Within DFT-LDA, rock-salt InP (space group Fm-3m) (-1% biaxial strain in the (110) plane) is found to have a volume of 19.6 Å³/atom. Measurements on unstrained InP (F-43m) find a volume of 25.27 Å³/atom (diffraction).
Within optB88-vdW, BaSrCaAs$_{2}$ (space group Cmc2$_{1}$) is found to have a calculated band gap of 1.11 eV.
NaInS$_{2}$ (space group P3m1) was studied in DFT-LDA, where its formation energy equals -0.93 eV/atom.
Within GGA-PBEsol, CoB$_{2}$ (space group P6$_{3}$/mmc) is found to have a volume of 7.6 Å³/atom.
Y$_{4}$Ru$_{3}$In (space group P4/mmm) was studied in r2SCAN meta-GGA, where its phonon-limited resistivity at 300 K equals 14.9 μΩ cm.
NbCo$_{2}$Ti (space group Fm-3m) was studied in optB88-vdW, where its volume equals 13.8 Å³/atom.
Hg$_{4}$S$_{2}$SeTe (space group I-4) was studied in DFT-LDA, where its bulk modulus equals 58 GPa.
Within vdW-DF2, RhAg$_{2}$ (space group I4/mmm) is found to have a density of states within about 0.2 eV of the Fermi level of 0.985 states/eV per atom, a mean Fermi velocity of 3.685 10⁵ m/s, a spin polarisation near the Fermi level of -45.54 % and a largest spin moment on one atom of 0.673 μB.
Within HSE06 hybrid DFT, wurtzite GaN (space group P6$_{3}$mc) (remark: without LO-TO splitting) is found to have a highest zone-center phonon frequency of 705 cm-1. Experimentally, it has a highest zone-centre phonon of 692 cm⁻¹ (300 K, inelastic x-ray scattering).
Within PBEsol+D4, In2SSe2 (space group Imm2) is found to have a formation energy of -0.50 eV/atom.
NbO$_{2}$ (space group R3m) was studied in r2SCAN+D3(BJ), where its lattice constant a equals 2.959 Å, its lattice constant c equals 14.56 Å, its density equals 5.635 g/cm³, its mean distance to the nearest neighbour equals 2.069 Å and its mean distance from Nb to its 6 nearest neighbours equals 2.069 Å. When NbO2 (tetragonal, I41/a) is measured, the density is 5.9 g/cm³ (theoretical density).
Within GGA-PBEsol, SrLa$_{2}$S$_{2}$F$_{4}$ (space group I4/mmm) (biaxial ε$_{∥}$ = +0.5%, (001) plane) is found to have a lowest optical phonon at the zone centre (negative if imaginary) of 71.82 cm⁻¹.